First-principles data

Mg$_2$Y (I4$_1$/amd); r2SCAN; cell volume per atom: 26.3 Å³/atom [lab value: Mg2Y (P63/mmc): volume 25.65 Å³/atom (diffraction)]